Computed values

DFT (PBEsol) run on CsTlI3 (Pm-3m) finished: Voigt–Reuss–Hill shear modulus = 7.08 GPa, E_Hill = 19.07 GPa, ω_max(Γ) of the simulation cell = 123.6 cm^-1, isotropic Poisson ratio (VRH) = 0.348, longitudinal wave velocity of the polycrystalline aggregate = 2.394 km s⁻¹, transverse acoustic velocity vT in polycrystalline form = 1.157 km s⁻¹
PET-OMat-S (machine-learned potential) run on B8FeMn (C2/m) finished: Voigt–Reuss–Hill shear modulus = 217.1 GPa, E_Hill = 511.7 GPa, isotropic Poisson ratio (VRH) = 0.178, longitudinal wave velocity of the polycrystalline aggregate = 11.12 km s⁻¹, transverse acoustic velocity vT in polycrystalline form = 6.957 km s⁻¹, elastic Debye temperature θD = 1176 K
PET-MAD-S 1.6 (machine-learned potential) run on InN3Y2 (P-3m1) finished: Voigt–Reuss–Hill shear modulus = 88.75 GPa, E_Hill = 227.0 GPa, C11 = 317.7 GPa, C12 = 105.1 GPa, C13 = 93.44 GPa, C33 = 320.6 GPa
MACE-MPA-0 (machine-learned potential) run on Ag3Pd3Sn2 (Pmm2) finished: Voigt–Reuss–Hill shear modulus = 24.19 GPa, E_Hill = 66.68 GPa
Tersoff (force field) run on zinc blende GeSi finished: Voigt–Reuss–Hill shear modulus = 56.96 GPa, E_Hill = 140.1 GPa, E − E(P3m1) = -1.25 meV/atom
DFT (r2SCAN) run on CdMg3O4 (Pm-3m) finished: Voigt–Reuss–Hill shear modulus = 96.44 GPa, E_Hill = 241.1 GPa, C11 = 269.9 GPa, C12 = 106.4 GPa, C44 = 107.7 GPa
PET-OMat-S (machine-learned potential) run on GeSi3Ta2Ti2 (Pmm2) finished: Voigt–Reuss–Hill shear modulus = 57.60 GPa, E_Hill = 152.2 GPa, isotropic Poisson ratio (VRH) = 0.321, longitudinal wave velocity of the polycrystalline aggregate = 5.213 km s⁻¹, transverse acoustic velocity vT in polycrystalline form = 2.676 km s⁻¹, elastic Debye temperature θD = 355.2 K
SevenNet-l3i5 (machine-learned potential) run on hcp iridium (P6_3/mmc) finished: Voigt–Reuss–Hill shear modulus = 111.1 GPa, E_Hill = 301.2 GPa, energy relative to the face-centred cubic (fcc) structure = -9.67 meV/atom, isotropic Poisson ratio (VRH) = 0.355, longitudinal wave velocity of the polycrystalline aggregate = 4.749 km s⁻¹, transverse acoustic velocity vT in polycrystalline form = 2.251 km s⁻¹; vs experiment: Ir (Fm-3m): shear modulus = 209.9 GPa, longitudinal speed of sound = 5.38 km/s (298 K); Ir (fcc, Fm-3m): Young's modulus = 524 GPa, Poisson's ratio = 0.26 (298 K, annealed), transverse speed of sound = 3050 m/s
PET-OMat-S (machine-learned potential) run on Pd3Pt5 (I4/mmm) finished: Voigt–Reuss–Hill shear modulus = 44.15 GPa, E_Hill = 124.0 GPa, C11 = 296.1 GPa, C12 = 154.3 GPa, C13 = 196.2 GPa, C33 = 244.8 GPa
EAM (force field) run on Co3Ni2Pd2 (R3m) finished: Voigt–Reuss–Hill shear modulus = 55.69 GPa, E_Hill = 149.7 GPa, C11 = 255.0 GPa, C12 = 122.7 GPa, C13 = 104.1 GPa, C33 = 270.2 GPa
PET-OMAD-S (machine-learned potential) run on Au3Al (Pm-3m), on the lattice of Au3Mg finished: Voigt–Reuss–Hill shear modulus = 8.35 GPa, E_Hill = 24.55 GPa, C11 = 144.8 GPa, C12 = 130.5 GPa, C44 = 9.29 GPa, isotropic Poisson ratio (VRH) = 0.470
SevenNet-0 (machine-learned potential) run on Al3GaO8Zn2 (R-3m) finished: Voigt–Reuss–Hill shear modulus = 82.76 GPa, E_Hill = 215.6 GPa, C11 = 314.2 GPa, C12 = 123.6 GPa, C13 = 105.6 GPa, C33 = 338.9 GPa